First-principles data

## Ga4Te3Se [P3m1], Sb substituting for Te (site 2 of 3), 1 in 12
r2SCAN+D3(BJ) results
remark: doubtful: the moment doesn't fit the electron count, so bands are partly filled on this k-mesh
net spin magnetic moment per cell: 0.556 μB
max. atomic spin moment ms: 0.044 μB

## InS [P6_3/mmc]
PBE+D3(BJ) results
volume: 26.3 Å³ per atom
experimental value: InS (Pnnm): volume = 23.29 Å³/atom (diffraction)